Calculated properties

crystal	symmetry	case	functional	remark	theoretical energy gap [eV]	lab value
HgZn2S3	Imm2	(100) surface, 3.9 Å film	HSE06	-	3.2	-
(001) MnP-type AsFe surface	Pnma	thickness t = 8.9 Å	HSEsol	not the ground state	0.0	bulk AsFe (Pnma): band gap = 0 eV (metallic, no gap)
Mg2Zr2Zn	-	(001) film, about 10 Å thick (on the ordered crystal's own axes), with Cd for the outermost Mg	HISS+SOC	-	0.0	-
(110) As₄In₅P surface	I4/mmm	thickness t = 11.2 Å	r2SCAN	-	0.0	-
Ba₄BrGeITe	P2/m	-	HSE06	-	0.7	-
(112̄0) La₂MgNbO₆ surface	R3̄	thickness t = 8.6 Å	HSE06	-	0.0	-
FeGe₄NiY₂	Amm2	-	HSE06	-	0.0	-
Ti4Mn2Rh4Au2Al3Ga	Fmm2	-	HSE06	-	0.0	-
MoNbSe₆W	Cm	2D sheet, 2 layers thick	HSE06+D3(BJ)	-	0.0	-
CsHSe	P2₁/m	-	N12-SX	-	3.6	-
MgO₄Sn₃	C2/m	-	HSE06+D3	-	1.7	-
CrIr5	P4/mmm	(110) surface, 7.6 Å film	PBEsol	-	0.0	-